Simulation summary

According to r2SCAN meta-GGA, BaLi4I5 [P4/nmm] has a volume of 31.9 Å3/atom. According to r2SCAN meta-GGA, RuCs2H6Te [Imm2] has a volume of 19.9 Å3/atom. At the DFT (PBE) level, rock-salt lanthanum monoxide [Fm-3m] shows a volume of 17.2 Å3/atom. At the r2SCAN meta-GGA level, KGaF4 [Cmcm] shows a volume of 14.7 Å3/atom. Experimentally, KGaF4 (Pnma) has a volume of 14.56 Å³/atom (diffraction). At the DFT (PBE) level, K3SbO4 [P2/c] shows a volume of 17.0 Å3/atom. At the r²SCAN+rVV10 level, In2Cd2S5 [R3m] (ISPIN = 1) shows a volume of 24.0 Å3/atom. At the r2SCAN meta-GGA level, Mg2Ga2O5 [Cm] shows a volume of 10.1 Å3/atom. According to r²SCAN+rVV10, Al3NdC3 [P-6m2] has a volume of 12.9 Å3/atom. According to DFT (PBE), LaCa12 [I4/m] has a volume of 42.0 Å3/atom. At the r2SCAN meta-GGA level, Fe3CoLi4O8 [R-3m] shows a volume of 8.7 Å3/atom. At the r2SCAN meta-GGA level, tetragonal yttrium niobate [I41/a] shows a volume of 12.4 Å3/atom. When YNbO4 (C2/c) is measured, the volume is 12.22 Å³/atom (diffraction). According to r2SCAN meta-GGA, orthorhombic terbium manganite has a volume of 11.4 Å3/atom. When it is measured, the volume is 11.49 Å³/atom (diffraction). According to r²SCAN+rVV10, K2Na(OH)3·6H2O [Cmm2] has a volume of 8.5 Å3/atom. At the r2SCAN meta-GGA level, potassium ferrite [R-3m] shows a volume of 12.4 Å3/atom. Experiment gives KFeO2 (Pbca) a volume of 15.55 Å³/atom (diffraction). According to r2SCAN meta-GGA, H3OCoBr3 [P21] has a volume of 20.7 Å3/atom. According to r²SCANh, K6VAsTe3 [P63mc] has a volume of 38.4 Å3/atom. According to r2SCAN meta-GGA, PtSiS [Pbca] has a volume of 16.6 Å3/atom. At the r²SCAN+rVV10 level, Li2Mn(OH)6 [P-3] shows a volume of 7.0 Å3/atom. According to HSEsol, Be7Se4S3 [P63] has a volume of 15.6 Å3/atom. According to r²SCAN+U+rVV10, VBaHO2 [Cmcm] has a volume of 13.5 Å3/atom. At the r²SCAN+U level, vanadium pentoxide [Fdd2] shows a volume of 19.3 Å3/atom. In experiments on V2O5 (Pmmn), the volume is 12.80 Å³/atom (292 K, diffraction). According to r2SCAN meta-GGA, LaSbOSe2 [P21/c] has a volume of 25.5 Å3/atom. At the r²SCAN+rVV10 level, TcCu2Br6 [R-3] shows a volume of 25.1 Å3/atom. According to r²SCAN+rVV10, AlBa3S4I [Ima2] has a volume of 30.2 Å3/atom.